| Compound | Space group | System | Theory | Remark | Result | measured |
|---|---|---|---|---|---|---|
| Sc2Se2Te | Immm | +1% biaxial strain in the (100) plane | HSE12 | - | calculated smallest direct gap 2.431 eV | - |
| cubic Ca$_2$AlTaO$_6$ | Fm$\bar{3}$m | - | DFT (r2SCAN) | - | mean electronic relative permittivity 4.024; long-wavelength refractive index (mean over directions) 2.006; birefringence (extraordinary less ordinary index) 0.000 | - |
| Si2CGe | I-42d | -2.25% biaxial strain in the (001) plane | DFT (r2SCAN) | - | lattice constant a 4.859 Å; lattice constant c 9.803 Å; density 4.041 g/cm³; mean distance to the nearest neighbour 2.031 Å; shortest distance from Ge to its first shell of neighbours 2.327 Å; longest distance from Ge to its first shell of neighbours 2.327 Å | - |
| scheelite YNbO$_4$ | - | -1.5% uniaxial strain along [001] | r2SCAN+D3(BJ) | - | static dielectric constant 20 | - |
| tetragonal YScIn$_6$ | P4/mmm | - | DFT (r2SCAN) | - | volume 24 Å³ per atom | - |
| trigonal MgCd$_2$SSe$_2$ | P3m1 | - | DFT (r2SCAN) | - | formation energy -0.9 eV per atom | - |
| monoclinic CdHg$_2$ZnTe$_2$S$_2$ | Cm | - | hybrid DFT (HSE06) | - | hole mass (harmonic mean over directions) 0.179 m_e; energy of mixing from CdHg2ZnTe4 and CdHg2ZnS4 in the Cm structure 52.63 meV/atom | - |
| rhombohedral CsFeF$_6$ | R$\bar{3}$m | on the lattice of CsOsF6 | WC | - | net magnetic moment 0.4 μB per atom | - |
| orthorhombic TaMo$_3$ | Cmcm | - | DFT-PBEsol | - | density of states within about 0.2 eV of the Fermi level 0.492 states/eV per atom | - |
| tetragonal IrNiCu | I4mm | at 2.5 GPa | r2SCAN+SOC | - | calculated band gap 0.0 eV | - |
| trigonal Ca$_2$PbS$_3$ | P$\bar{3}$m1 | - | PET-MAD-S 1.6 (machine-learned potential) | - | lowest optical phonon at the zone centre (negative if imaginary) 59.35 cm⁻¹; mean lattice thermal conductivity at 300 K 2.914 W/(m K); lattice thermal conductivity across the c axis at 300 K 3.334 W/(m K); lattice thermal conductivity along the c axis at 300 K 2.075 W/(m K); mean lattice thermal conductivity at 300 K with a single isotope of each element 2.936 W/(m K) | - |
| cubic CoGaGe | F$\bar{4}$3m | - | DFT (r2SCAN) | - | density of states within about 0.2 eV of the Fermi level 0.609 states/eV per atom; mean Fermi velocity 6.268 10⁵ m/s; shear modulus (Hill average) 43.58 GPa; Young's modulus (Hill average) 118.5 GPa; elastic constant C11 191.7 GPa; elastic constant C12 115.6 GPa | - |
| rhombohedral CsNa$_2$YCl$_6$ | R3 | - | hybrid DFT (HSE06) | - | calculated band gap 6.6 eV | - |
| tetragonal TiVGe | I4/mmm | - | optB86b-vdW | - | density of states within about 0.2 eV of the Fermi level 0.593 states/eV per atom | - |
| monoclinic Ca$_6$S$_5$ | C2/m | - | PET-MAD-S 1.6+D3(BJ) (machine-learned potential) | without LO-TO splitting | highest zone-center phonon frequency 266 cm⁻¹ | - |
| Ti2AlN | R3m | - | r2SCAN+rVV10 | - | formation energy -1.3 eV per atom | - |
| trigonal HgZn$_3$Se$_3$Te | P3m1 | - | PET-OMat-S (machine-learned potential) | - | bulk modulus 47 GPa | - |
| hexagonal Ti$_3$Co$_2$Ir$_3$ | P$\bar{6}$2m | -3.6% uniaxial strain along [0001] | optB88-vdW | - | calculated band gap 0.0 eV | - |
| tetragonal Ba$_{10}$LaMg | I4/mmm | - | MACE-MPA-0 (machine-learned potential) | doubtful: it relaxed to a cell whose proportions differ from the given one's by over 8%; without LO-TO splitting | highest zone-center phonon frequency 115 cm⁻¹ | - |
| cubic VPt$_2$Al | Fm$\bar{3}$m | - | DFT (r2SCAN) | without LO-TO splitting | highest zone-center phonon frequency 264 cm⁻¹ | - |
| tetragonal YCu$_2$Si$_2$ | I4/mmm | - | PET-OMat-S (machine-learned potential) | - | formation energy -0.6 eV per atom | - |
| vacancy-ordered double perovskite Rb$_2$SnBr$_6$ | - | +2.25% biaxial strain in the (001) plane | DFT-PBEsol | without LO-TO splitting | highest zone-center phonon frequency 214 cm⁻¹ | - |
| HgCd3S3Se | R3m | on the lattice of HgZn3S3Se | DFT (r2SCAN) | without LO-TO splitting | highest zone-center phonon frequency 374 cm⁻¹ | - |
| tetragonal CrSb$_2$ | I4/mcm | - | SCAN | - | net magnetic moment 1.1 μB per atom | saturation moment per atom = 0.4 μB (saturation moment) |
| tetragonal Hf$_4$PbGeAs$_6$ | I$\bar{4}$2m | - | DFT (r2SCAN) | - | volume 20 Å³ per atom | - |
| orthorhombic SnSi$_3$ | Pmmn | -2.25% biaxial strain in the (010) plane, other dimensions held | B1WC | - | calculated band gap 0.8 eV | - |
| hexagonal Zr$_3$Rh$_2$AuAl$_3$ | P$\bar{6}$2m | - | DFT-PBEsol | doubtful: the average over energy may be far from the value at the Fermi level itself, and can even change the other way | density of states within about 0.2 eV of the Fermi level 0.380 states/eV per atom | - |
| cubic LuNi$_4$Ga | F$\bar{4}$3m | - | rMS-RPBEl | - | density of states within about 0.2 eV of the Fermi level 0.756 states/eV per atom | - |
| orthorhombic MgCaZn$_3$Se$_5$ | Imm2 | - | DFT (r2SCAN) | - | mean electron effective mass 0.18 electron masses | - |
| monoclinic AgAl$_2$S$_3$I | Cm | - | DFT (r2SCAN) | - | lowest optical phonon at the zone centre (negative if imaginary) 29.30 cm⁻¹; mean electronic relative permittivity 4.723; long-wavelength refractive index (mean over directions) 2.173 | - |
| orthorhombic GeFBr | Pmn2$_1$ | - | r2SCAN+rVV10 | - | calculated band gap 3.1 eV | - |
| trigonal YLu$_2$Cd$_3$ | P$\bar{3}$m1 | - | DFT (LDA) | - | density of states within about 0.4 eV of the Fermi level 0.852 states/eV per atom | - |